Q: What does PET-OMat-S (machine-learned potential) give for CuIr3 [Cmmm] (-1.2% uniaxial strain along [100])?
A: The lowest zone-centre optic mode frequency (negative when imaginary) is 65.91 1/cm.

Task: estimate the PET-MAD-S 1.6+D3(BJ) (machine-learned potential) result for MgZnSi2Sb3P [P1, #1] (uniaxial [001] strain of -0.8%).
Answer: volume per atom 26 Å3/atom

Task: estimate the PBEsol result for LaScRu [P4/nmm, #129].
Answer: E_form -0.3 eV per atom

Task: estimate the r²SCAN+rVV10 result for TaNbO2Br4I2 [Cm, #8] (uniaxial [001] strain of +0.8%).
Answer: elastic strain energy 0.103 meV per atom and σ_uniaxial (tensile > 0) 0.153 GPa

Task: estimate the PBEsol result for ZrAgSn [I4mm, #107].
Answer: E_form -0.2 eV per atom

Task: estimate the PET-OMAD-S (machine-learned potential) result for LaRhTe [F-43m, #216].
Answer: lowest zone-centre optic mode frequency (negative when imaginary) 85.06 1/cm

Task: estimate the PBEsol result for Ag2CaPbBr6 [R3, #146].
Answer: volume per atom 30 Å3/atom

Q: What does r²SCAN+rVV10 give for graphite (C) [P63/mmc] (-1% uniaxial strain along [1-100])?
A: The volume per atom is 9 Å3/atom.
When unstrained C (P63/mmc) is measured, the volume is 8.82 Å³/atom (diffraction).

Task: estimate the optB88-vdW result for Sr2HfPtO6 [C2/m] (remark: doubtful).
Answer: direction-averaged hole mass m_h (harmonic mean) 3.190 m_0

Q: What does r²SCAN give for AgAlO2 [Pna2_1, #33]?
A: The volume per atom is 13 Å3/atom.
Experimentally, it has a volume of 12.73 Å³/atom (diffraction).

Q: What does PBEsol give for Mg3Zn2O5 [C2/m] (+0.75% biaxial strain in the (010) plane)?
A: The theoretical direct gap E_g,dir is 2.738 eV.

Task: estimate the r²SCAN result for Ca2ScSe3 [Immm] (on the lattice of Ca2LaSe3).
Answer: average distance from each atom to its closest neighbor 2.946 Å and average distance from the Sc site to its 6 nearest neighbors 2.928 Å

Task: estimate the PBEsol result for CoHgC4N4Se3S [P1].
Answer: net spin moment 0.2 μB per atom

Q: What does BLYP give for SrNi2Ga3 [P6/mmm, #191]?
A: The volume per atom is 18 Å3/atom.

Q: What does GAM give for InGa2N3 [Imm2, #44] (biaxial ε_∥ = -1%, (100) plane)?
A: The theoretical band-gap energy is 0.8 eV.

Q: What does MACE-MPA-0 (machine-learned potential) give for La2AgCu [Amm2, #38]?
A: The bulk elastic modulus is 43 GPa.

Q: What does r²SCAN+D3(BJ) give for V2TiReS8 [Pmm2, #25]?
A: The volume per atom is 18 Å3/atom.

Q: What does PBEsol give for MgHgS2 [R-3m, #166]?
A: The theoretical direct gap E_g,dir is 2.059 eV.

Q: What does optB88-vdW give for BaMg3Se4 [P63/mmc]?
A: The theoretical direct gap E_g,dir is 1.487 eV.

Task: estimate the r²SCAN+rVV10+SOC result for Au3In [Pmm2, #25].
Answer: DOS within ~0.2 eV of E_F 0.270 states/eV per atom and mean magnitude of the group velocity on the Fermi surface 11.74 10⁵ m/s

Task: estimate the MACE-MPA-0+D3(BJ) (machine-learned potential) result for GaAlNP [P3m1, #156] (uniaxial [0001] strain of +3%).
Answer: volume per atom 16 Å3/atom

Q: What does PBEsol give for Ru2Si [Fm-3m, #225]?
A: The lowest zone-centre optic mode frequency (negative when imaginary) is 196.7 1/cm, the λ_e-ph is 1.049 and the 300 K electron mean free path is 2.521 nm.

Task: estimate the HISS result for Co4Ni2AlIn5 [I4/mmm].
Answer: DOS within ~0.4 eV of E_F 0.190 states/eV per atom

Task: estimate the PBEsol result for zinc blende BeSe (biaxial ε_∥ = -1.5%, (001) plane).
Answer: elastic strain energy 3.563 meV per atom and average in-plane stress (tensile positive) -2.229 GPa